Computed values

* MgSbO2F (P21/m), [001] axis strained by +2%, remaining dimensions unchanged: HSE06 calculated energy gap 4.42 eV
* ordered SnS1.5Se0.5 (P-1): r2SCAN-L calculated energy gap 1.05 eV
* Li2NaInCl6 (R3): GW (G0W0 from HSE06) calculated energy gap 6.83 eV
* Ba2OsO6 (P-3m1): sX-LDA calculated energy gap 1.53 eV
* TiAg5 (P-62m), at the lattice parameters of ScAg5: WC calculated energy gap 0.00 eV
* TaNbP2O10 (Amm2): HISS calculated energy gap 5.43 eV
* GeSi3 (P2/m), -0.5% biaxial strain in the (010) plane: r²SCAN calculated energy gap 0.40 eV
* Li2RhGa (F-43m): rSCAN calculated energy gap 0.00 eV
* YSbO3 (R3m), at 1.5 GPa: HSE06 calculated energy gap 4.74 eV
* Ca2Mg3Al (R-3m): r²SCAN calculated energy gap 0.00 eV
* Sr3ZnN2O (P4/mmm): LAK calculated energy gap 1.34 eV
* Ti5Ru (P4/mmm): LDA calculated energy gap 0.00 eV
* ZrTe2 (P21/m): HSEsol calculated energy gap 0.25 eV
* Cd2SeS (P-4m2), 1 + 1 superlattice: LDA (VWN) calculated energy gap 0.49 eV
* Ti2N2O (Fmmm): PBEsol (remark: doubtful: it relaxed to a cell whose proportions differ from the given one's by over 8%) calculated energy gap 0.56 eV
* Sb2SO6 (C2/c), under biaxial strain of -0.75% in the (010) plane: PBEsol calculated energy gap 2.77 eV
* V2CdCl6 (C2/m): rVV10 (remark: not the ground state) calculated energy gap 0.79 eV
* Sr2TiPbO6 (Fm-3m), at the lattice parameters of Ba2TiPbO6: HSE06 calculated energy gap 2.90 eV
* NaNbN2 (R-3m): HSE06@PBE calculated energy gap 2.10 eV
* Ba2LuO3Br (P4/nmm): HSE06 calculated energy gap 4.88 eV
* B20 RuGe (P213), +1.5% biaxial strain in the (111) plane: HSE06 calculated energy gap 0.60 eV [experimental value: unstrained RuGe (B20 cubic, P213): band gap = 0.15 eV (ceramic, electrical resistivity)]
* ZnVF6 (R-3m): WC calculated energy gap 0.00 eV
* CaBiSbF8 (Cm): rVV10 calculated energy gap 4.25 eV
* MgYAgCu (F-43m): HSE06 calculated energy gap 0.00 eV